| formula | space group | case | theory | result | experimental value |
|---|---|---|---|---|---|
| Mg3N2 | P63/mmc | - | HSE06 | theoretical least direct gap 2.51 eV | Mg3N2 (anti-bixbyite, Ia-3): band gap = 2.8 eV |
| Sc2GeO5 | C2/c | - | r2SCAN | shear modulus 67 GPa; Young's modulus 176 GPa | - |
| Cs8AuTl3In8 | R-3c | - | r2SCAN | formation energy -0.29 eV per atom | - |
| Hf2Zr2AsN4Br2 | R-3m | - | r2SCAN+D4 | density 7.32 g/cm³; energy above competing phases 46 meV/atom; states at Fermi level 0.12 per eV per atom | - |
| Ge7AsTe6 | R-3 | - | revTPSS | volume 24.8 Å³ per atom | - |
| MgBe3S4 | Pmn2_1 | - | r2SCAN+rVV10 | formation energy -1.29 eV per atom | - |
| Zr3S4 | Pm-3m | - | r2SCAN | bulk modulus 124 GPa | - |
| LiRu7Rh4 | P-6m2 | - | r2SCAN | volume 13.6 Å³ per atom | - |
| CuCo3O7 | P-1 | - | r2SCAN | magnetic moment 0.36 μB per atom | - |
| MgZn2O3 | P63mc | - | TASK | theoretical excess of the least direct gap over the band gap in TASK 0.00 eV | - |
| LaRhWO6 | C2/m | - | r2SCAN+U | volume 13.1 Å³ per atom | - |
| NaNbO2 | P6_3/mmc | - | HSE06 | volume 10.8 Å³ per atom | volume = 11.01 Å³/atom (diffraction) |
| CrO2 | Pnma | - | r2SCAN | formation energy -2.11 eV per atom | CrO2 (P42/mnm): formation enthalpy = -139.2 kcal/mol (298 K) |
| Zn2PtO4 | P4122 | temperature: 300 | r2SCAN | lattice thermal conductivity in its best direction at 300 K by the Boltzmann equation in r2SCAN 20.81 W/(m K); mean lattice thermal conductivity with one isotope of each element at 300 K by the Boltzmann equation in r2SCAN 19.50 W/(m K); share of the heat-carrying phonons' scattering that is by four-phonon collisions at 300 K by the Boltzmann equation in r2SCAN 5.3 %; free path beyond which half of the heat is carried at 300 K by the Boltzmann equation in r2SCAN 270.5 nm; lattice thermal conductivity along a at 300 K by the Boltzmann equation in r2SCAN 18.55 W/(m K); lattice thermal conductivity along b at 300 K by the Boltzmann equation in r2SCAN 18.55 W/(m K) | - |
| Mg2ThS4 | Imma | - | r2SCAN | magnetic moment 0.00 μB per atom | - |
| InGe3Te | P6_3mc | - | r2SCAN+rVV10 | magnetic moment 0.00 μB per atom | - |